Computed values

crystal & symmetry & system & functional & remark & result & observed \\
\hline
WSTe & R3m & +1% biaxial strain in the (0001) plane & PBE+D3(BJ) & - & ε(0) 15.9 & - \\
Sr2ZrNbO6 & P4/mmm, no. 123 & - & DFT (PBE) & - & volume per atom 14.0 Å³ per atom & - \\
LN-type ZnSnO3 & - & uniaxial [11-20] strain of -1% & rigid-ion Morse (force field) & - & strain energy per atom 0.873 meV atom⁻¹; uniaxial tensile stress (negative in compression) -2.514 GPa & - \\
ScGa2AlN4 & P-42m, no. 111 & - & GLLB-SC & - & hole effective mass (harmonic mean over directions) 1.827 m_e & - \\
NbMoN2 & Pmm2, no. 25 & - & SevenNet-0 (machine-learned potential) & - & B_0 284 GPa & - \\
PtSb & P63/mmc, no. 194 & constrained to the PtBi lattice & DFT (PBE) & - & near-Fermi-level density of states (DOS, window half-width ≈ 0.2 eV) 0.535 states/eV per atom; avg. Fermi velocity v_F 7.741 10⁵ m/s; directionally averaged bare plasma frequency 6.446 eV; ab-plane unscreened plasma frequency 6.700 eV; c-axis Drude plasma frequency 5.905 eV; product of resistivity and electron mean free path, averaged over directions 10.43 10⁻¹⁶ Ω m² & - \\
FePtPdNi & Pmmm & +2.4% biaxial strain in the (100) plane, other dimensions held & PET-OMat-S (machine-learned potential) & - & strain energy per atom 18.42 meV atom⁻¹; mean biaxial stress (tension positive) 8.621 GPa & - \\
cubic ZrO2 & Fm-3m, no. 225 & - & RPBE & - & electron band mass 0.81 m_e & - \\
Ba3ZrTi2O9 & P4mm & +2% uniaxial strain along [100] & rigid-ion Morse (force field) & - & volume per atom 13.7 Å³ per atom & - \\
hcp Nb & P63/mmc & - & DFT-LDA & - & volume per atom 17.5 Å³ per atom & Nb (Im-3m): volume 18.07 Å³/atom (diffraction) \\
SnCdO2 & - & two-dimensional crystal & PW91 & doubtful & ionization potential 3.77 eV & - \\
HfSe2 & - & two-dimensional crystal & hybrid DFT (HSE06) & - & electron affinity 4.76 eV & - \\
AuCu3Sn4 & Pmma, no. 51 & - & PET-OMat-S (machine-learned potential) & - & E_f -0.06 eV/atom & - \\
rock-salt KF & - & - & DFT (PBE) & - & mean high-frequency relative permittivity 1.955; polarization-averaged long-wavelength refractive index 1.398; birefringence (n_e − n_o) 0.000 & electronic permittivity 1.85, refractive index 1.36 (rocksalt, single crystal) \\
NbTaAl4 & Imma, no. 74 & - & MACE-MPA-0 (machine-learned potential) & - & lowest zone-center optical phonon frequency (negative if imaginary) 81.04 1/cm & - \\
WS2 & P42/mnm, no. 136 & - & DFT (PBEsol) & - & volume per atom 18.0 Å³ per atom & WS2 (R3m): volume 17.74 Å³/atom (diffraction) \\
TiAl & R-3m, no. 166 & - & SCAN & - & near-Fermi-level density of states (DOS, window half-width ≈ 0.2 eV) 1.052 states/eV per atom; avg. Fermi velocity v_F 2.827 10⁵ m/s & - \\
rock-salt ScSe & Fm-3m, no. 225 & uniaxial [111] strain of +2.4%, laterally clamped & MACE-MPA-0 (machine-learned potential) & - & strain energy per atom 3.428 meV atom⁻¹; uniaxial tensile stress (negative in compression) 2.195 GPa & - \\
Sr2NbTiO6 & P4/mmm, no. 123 & under 16 GPa pressure & optB86b-vdW & - & near-Fermi-level density of states (DOS, window half-width ≈ 0.2 eV) 0.174 states/eV per atom & - \\
AlInN2 & P-4m2 & on the lattice of AlGaN2 & DFT (PBE) & - & average nearest-neighbor distance ⟨d_NN⟩ 1.889 Å; ⟨d⟩ from the In site to its 4 NNs 2.058 Å & - \\
tetragonal ZrOS & - & under biaxial strain of +1.5% in the (001) plane & DFT (PBE) & doubtful & mean high-frequency relative permittivity 10.30; polarization-averaged long-wavelength refractive index 3.209 & - \\
InGa2N2Sb & Imm2, no. 44 & under biaxial strain of -1% in the (001) plane & MACE-MPA-0 (machine-learned potential) & - & volume per atom 17.2 Å³ per atom & - \\
Ge2SbInSe5 & P3m1, no. 156 & - & DFT (PBE) & - & hole effective mass (harmonic mean over directions) 0.438 m_e & - \\
W3MoO12 & R-3, no. 148 & under biaxial strain of +1% in the (11-20) plane & PET-OMAD-S (machine-learned potential) & - & volume per atom 13.6 Å³ per atom & - \\